First-principles data

When TlMnAs3S6 (P31c) is measured, the volume is 23.61 Å³/atom (294 K, diffraction). When TlMnAs3S6 (P31c) is calculated with r2SCAN, the volume is 25 Å^3/atom.